Simulation summary

r2SCAN+rVV10 predicts that TaNiF6 in C2/m has a ρ_calc of 5.493 g/cm^3, a mean nearest-neighbour (NN) spacing of 1.930 Å, a length of lattice vector a of 8.124 Å, a b lattice parameter of 5.626 Å, a c-axis length of 5.076 Å and a conventional-cell β of 112.9 °.
r2SCAN meta-GGA predicts that SnIn6Ag in P4/mmm has a ρ_calc of 7.600 g/cm^3, a mean nearest-neighbour (NN) spacing of 3.212 Å, a length of lattice vector a of 4.734 Å, a c-axis length of 8.925 Å and a mean distance between the indium site and the 12 closest atoms of 3.285 Å.
DFT (PBEsol) predicts that delafossite CoCuO2 has a ρ_calc of 6.638 g/cm^3, a mean nearest-neighbour (NN) spacing of 1.853 Å, a length of lattice vector a of 2.820 Å, a c-axis length of 16.84 Å and a mean distance between the cobalt site and the 4 closest atoms of 1.893 Å. Experimentally, it has a = 2.849, c = 17.154 Å (diffraction).
DFT (PBEsol) gives Al2Tl2Se3S in Pm a ρ_calc of 5.148 g/cm^3, a mean nearest-neighbour (NN) spacing of 2.527 Å, a b lattice parameter of 5.951 Å and a mean distance between the thallium site and the 12 closest atoms of 3.639 Å.
r2SCAN+D3(BJ) predicts that Bi2SrS4 in Cmcm has a ρ_calc of 5.797 g/cm^3, a mean nearest-neighbour (NN) spacing of 2.778 Å, a length of lattice vector a of 4.018 Å, a b lattice parameter of 13.27 Å, a c-axis length of 13.62 Å and a minimum distance from Bi to any other atom of 2.699 Å.
DFT (PBEsol) predicts that W4Ti in Fmmm has a ρ_calc of 16.58 g/cm^3, a mean nearest-neighbour (NN) spacing of 2.722 Å, a length of lattice vector a of 3.145 Å, a b lattice parameter of 4.478 Å, a c-axis length of 22.29 Å and an average first-shell bond length around the W site of 2.846 Å.
r2SCAN meta-GGA predicts that Hf2WZr2C5 in R-3m has a ρ_calc of 10.67 g/cm^3, a mean nearest-neighbour (NN) spacing of 2.283 Å, a length of lattice vector a of 3.254 Å, a c-axis length of 79.79 Å and a mean distance between the hafnium site and the 6 closest atoms of 2.309 Å.
r2SCAN meta-GGA predicts that Sn2PbBaO6 in Amm2 has a ρ_calc of 8.049 g/cm^3, a mean nearest-neighbour (NN) spacing of 2.176 Å, a length of lattice vector a of 4.128 Å, a b lattice parameter of 8.256 Å and a mean distance between the tin site and the 5 closest atoms of 2.060 Å.
DFT (PBEsol) predicts that CdAu2GeS4 in I-42m has a ρ_calc of 6.593 g/cm^3, a mean nearest-neighbour (NN) spacing of 2.356 Å, a length of lattice vector a of 5.634 Å and a mean distance between the gold site and the 4 closest atoms of 2.472 Å.
HSE06 hybrid DFT predicts that Ca4HgTe4S in Immm has a ρ_calc of 4.971 g/cm^3, a mean nearest-neighbour (NN) spacing of 2.998 Å, a length of lattice vector a of 4.319 Å, a b lattice parameter of 6.372 Å, a c-axis length of 21.93 Å and a mean distance between the mercury site and the 6 closest atoms of 3.040 Å.
r2SCAN meta-GGA gives In4Pt4Co4Zr3Hf in P-43m a ρ_calc of 11.78 g/cm^3, a mean nearest-neighbour (NN) spacing of 2.795 Å, a length of lattice vector a of 6.477 Å and a mean distance between the platinum site and the 8 closest atoms of 2.805 Å.
r2SCAN meta-GGA predicts that Al3GaInSb5 in R3m (ordering with R3m symmetry, 21% of pairs unlike) has a ρ_calc of 4.763 g/cm^3, a mean nearest-neighbour (NN) spacing of 2.683 Å, a length of lattice vector a of 4.417 Å and a c-axis length of 108.2 Å.
DFT (PBEsol) gives Ni5CoCu4Bi2 in Cm a ρ_calc of 10.82 g/cm^3, a mean nearest-neighbour (NN) spacing of 2.457 Å, a length of lattice vector a of 13.46 Å, a b lattice parameter of 3.746 Å, a c-axis length of 7.176 Å and a conventional-cell β of 119.6 °.
r2SCAN meta-GGA predicts that MnBO3 in R-3c has a ρ_calc of 4.209 g/cm^3, a mean nearest-neighbour (NN) spacing of 1.510 Å, a length of lattice vector a of 4.620 Å, a c-axis length of 14.57 Å and a mean distance between the manganese site and the 6 closest atoms of 2.029 Å.
r2SCAN+D3(BJ) predicts that C6H10S6 in C2 (6 GPa) has a ρ_calc of 2.015 g/cm^3, a mean nearest-neighbour (NN) spacing of 1.288 Å and an average first-shell bond length around the S site of 1.639 Å.
r2SCAN+rVV10 gives C6H12O6Re2S2 in P-1 (at 8 GPa) a ρ_calc of 4.368 g/cm^3, a mean nearest-neighbour (NN) spacing of 1.294 Å, a minimum first-shell coordination distance d_min of C of 1.080 Å, a longest C–neighbour distance in the first coordination sphere of 1.087 Å and a volumetric change of -23.21 %.
DFT (PBEsol) gives LaCsO2 in R-3m a ρ_calc of 6.129 g/cm^3, a mean nearest-neighbour (NN) spacing of 2.616 Å, a length of lattice vector a of 3.737 Å, a c-axis length of 20.42 Å and a mean distance between the lanthanum site and the 6 closest atoms of 2.452 Å.
r2SCAN meta-GGA predicts that Au3TaTe4 in P-42m has a ρ_calc of 9.223 g/cm^3, a mean nearest-neighbour (NN) spacing of 2.718 Å, a length of lattice vector a of 6.165 Å, a c-axis length of 6.075 Å and a mean distance between the tantalum site and the 4 closest atoms of 2.654 Å.
r2SCAN meta-GGA gives Hf2PdC in Cmcm a ρ_calc of 12.77 g/cm^3, a mean nearest-neighbour (NN) spacing of 2.380 Å, a length of lattice vector a of 3.212 Å, a b lattice parameter of 16.53 Å, a c-axis length of 4.656 Å and a mean distance between the carbon site and the 6 closest atoms of 2.292 Å.
DFT (PBEsol) predicts that Ta3Ni4Cu in Pmmm has a ρ_calc of 13.27 g/cm^3, a mean nearest-neighbour (NN) spacing of 2.594 Å, a length of lattice vector a of 3.650 Å, a b lattice parameter of 3.741 Å, a c-axis length of 7.705 Å and an average first-shell bond length around the Ni site of 2.772 Å.
r2SCAN meta-GGA gives BiHfSc in I4/mmm a ρ_calc of 10.04 g/cm^3, a mean nearest-neighbour (NN) spacing of 3.003 Å, a length of lattice vector a of 4.213 Å, a c-axis length of 16.12 Å and a mean distance between the hafnium site and the 12 closest atoms of 3.185 Å.
r2SCAN meta-GGA predicts that InLa3N2 in P6_3/mmc has a ρ_calc of 6.617 g/cm^3, a mean nearest-neighbour (NN) spacing of 2.731 Å, a length of lattice vector a of 3.739 Å, a c-axis length of 23.20 Å and an average first-shell bond length around the La site of 2.615 Å.
r2SCAN meta-GGA gives TiCu2MgTe4 in Pmm2 a ρ_calc of 5.108 g/cm^3 and a mean nearest-neighbour (NN) spacing of 2.601 Å.
r2SCAN meta-GGA gives CuInGe2O6 in R3 a ρ_calc of 6.466 g/cm^3, a mean nearest-neighbour (NN) spacing of 1.919 Å, a length of lattice vector a of 5.046 Å, a c-axis length of 14.66 Å and a mean distance between the germanium site and the 6 closest atoms of 1.912 Å.
DFT (PBEsol) gives BeSnPb2Te4 in C2/m a ρ_calc of 7.591 g/cm^3, a mean nearest-neighbour (NN) spacing of 2.889 Å, a length of lattice vector a of 14.61 Å, a b lattice parameter of 4.276 Å, a c-axis length of 7.505 Å and a conventional-cell β of 100.9 °.
r2SCAN meta-GGA gives SrCaRu2O6 in P4/mmm a ρ_calc of 5.871 g/cm^3, a mean nearest-neighbour (NN) spacing of 2.120 Å, a length of lattice vector a of 5.538 Å, a c-axis length of 3.927 Å and a mean distance between the ruthenium site and the 6 closest atoms of 1.960 Å.
r2SCAN meta-GGA gives VMgBr6 in R-3 a ρ_calc of 4.360 g/cm^3, a mean nearest-neighbour (NN) spacing of 2.516 Å, a length of lattice vector a of 6.467 Å, a c-axis length of 17.50 Å and a mean distance between the bromine site and the 2 closest atoms of 2.585 Å.
DFT (PBEsol) gives Nd2Cu2Cd in Immm a ρ_calc of 8.144 g/cm^3, a mean nearest-neighbour (NN) spacing of 2.724 Å, a length of lattice vector a of 4.443 Å, a b lattice parameter of 5.797 Å, a c-axis length of 8.360 Å and a mean distance between the neodymium site and the 15 closest atoms of 3.328 Å.
r2SCAN+rVV10 predicts that Ni2BrCl3 in P1 (P1 order with 36% unlike pairs) has a ρ_calc of 4.003 g/cm^3, a mean nearest-neighbour (NN) spacing of 2.212 Å, a length of lattice vector a of 6.672 Å, a b lattice parameter of 6.702 Å and a c-axis length of 7.168 Å.
r2SCAN meta-GGA predicts that InPd4Mn2As in R-3m has a ρ_calc of 9.560 g/cm^3, a mean nearest-neighbour (NN) spacing of 2.684 Å, a length of lattice vector a of 4.471 Å, a c-axis length of 21.83 Å and a mean distance between the arsenic site and the 8 closest atoms of 2.697 Å.
r2SCAN meta-GGA predicts that InMo2C in R3m has a ρ_calc of 9.072 g/cm^3, a mean nearest-neighbour (NN) spacing of 2.331 Å, a length of lattice vector a of 3.095 Å, a c-axis length of 21.09 Å and a mean distance between the indium site and the 13 closest atoms of 3.070 Å.
HSE06 hybrid DFT gives AuCsTe in Cmcm a ρ_calc of 5.668 g/cm^3, a mean nearest-neighbour (NN) spacing of 2.971 Å, a length of lattice vector a of 7.734 Å, a b lattice parameter of 8.963 Å, a c-axis length of 7.733 Å and a mean distance between the tellurium site and the 2 closest atoms of 2.594 Å.